Computed values

Task: estimate the GGA-PBE result for AlPO4 [P3121] (on the lattice of FePO4).
Answer: mean nearest-neighbor separation 1.580 Å and average Al-site bond length (4 nearest neighbors) 1.762 Å

Task: estimate the GGA-PBE result for Mg2O6SiTi [R3] (under uniaxial strain of +1.2% in the [11-20] direction).
Answer: theoretical energy band gap 3.37 eV

Q: What does GGA-PBEsol give for caesium germanium bromide [Pm-3m] (keeping the CsSnBr3 lattice)?
A: The electron effective mass is 0.18 m_e.

Q: What does GGA-PBEsol give for BiGeSbSe4 [I-4m2]?
A: The cell volume per atom is 26.3 A^3/atom.

Q: What does r²SCANh give for Cd5S2Se2Te [I-4m2]?
A: The theoretical minimum direct energy gap is 1.486 eV.

Q: What does PET-OMat-S (machine-learned potential) give for BaNi2P2 [I4/mmm] (under biaxial strain of +2% in the (001) plane)?
A: The energy relative to the unstrained structure is 4.387 meV/atom and the average in-plane normal stress (+ tensile, − compressive) is 1.682 GPa.

Q: What does GGA-PBEsol give for MgO6PbZr2 [P4/mmm]?
A: The cell volume per atom is 13.8 A^3/atom.

Experiment gives PdCu3 (Pm-3m) a volume of 12.56 Å³/atom (diffraction).
Q: What does PET-MAD-S 1.6 (machine-learned potential) give for L12 PdCu3 [Pm-3m] (started as P4/mmm (form 2))?
A: The cell volume per atom is 12.4 A^3/atom.